According to hybrid DFT (HSE06), chalcopyrite InCuS2 (I-42d, No. 122) has an atomic volume of 21.6 Å^3/atom. Measurements on it find a volume of 21.20 Å³/atom (diffraction).
According to r2SCAN+rVV10, BaMgSiH (P4/nmm) has a volumetric mass density of 3.42 g/cm^3, an energy above the lowest-energy combination of other phases of 138 meV per atom, an energy of cohesion of 3.17 eV/atom and a total density of states (TDOS) at EF of 0.56 per eV per atom.
At the r2SCAN+rVV10 level, Cs2MnSnCl6 (P4/mmm) shows a mh* along the heaviest direction of 8.56 m_e, an energy separation to the next band at the valence band maximum of 2.28 eV, a minimum energy separation to the next conduction band for states near the CBM of 0.07 eV, a closest approach in energy of the top valence band to the next lower band around the VBM of 2.15 eV, a splitting between the spin-up and spin-down conduction band minima of 0.00 eV and a splitting between the spin-up and spin-down valence band maxima of 0.00 eV.
At the r2SCAN, for the best-conducting or the mean polarisation level, AlCaSi (P-6m2, No. 187) shows a lowest plasmon energy for the most conductive or the average polarisation of 13.83 eV.
At the DFT (r2SCAN) level, Sr4Au3 (I-43d) shows a volumetric mass density of 7.03 g/cm^3, an energy of cohesion of 3.20 eV/atom and a total density of states (TDOS) at EF of 0.553 per eV per atom.
At the DFT (r2SCAN) level, InScAg2F12 (P-1, No. 2) shows a magnetization M of 0.00 Bohr magnetons per atom.
According to r2SCAN+rVV10, Sr5Cu6ThO12 (C2/m) has a calculated VBM–CBM gap of 0.00 eV.
At the DFT (r2SCAN) level, In6Au4K (P-6m2, No. 187) shows a magnetization M of 0.00 Bohr magnetons per atom.
According to GW (G0W0@r2SCAN), ZnMgK4O4 (I222, No. 23) has a calculated VBM–CBM gap of 5.02 eV.
According to DFT (r2SCAN), Zr2Li6O7 (C2/c, No. 15) has an electron DOS mass of 1.93 m_e, a lightest principal electron mass of 0.67 m_e, an electron effective mass in the heaviest direction of 1.57 m_e, an interband spacing to the next-higher band at the electron band edge of 0.00 eV, a hole density-of-states effective mass of 2.62 m_e and a hole effective mass in the lightest direction of 1.22 m_e.
At the r2SCAN+rVV10 level, Pd3Sr3GeP2 (P-6m2, No. 187) shows a magnetization M of 0.00 Bohr magnetons per atom.
According to hybrid DFT (HSE06), Be4MgS5 (P21, No. 4) has a calculated lowest direct bandgap of 5.05 eV.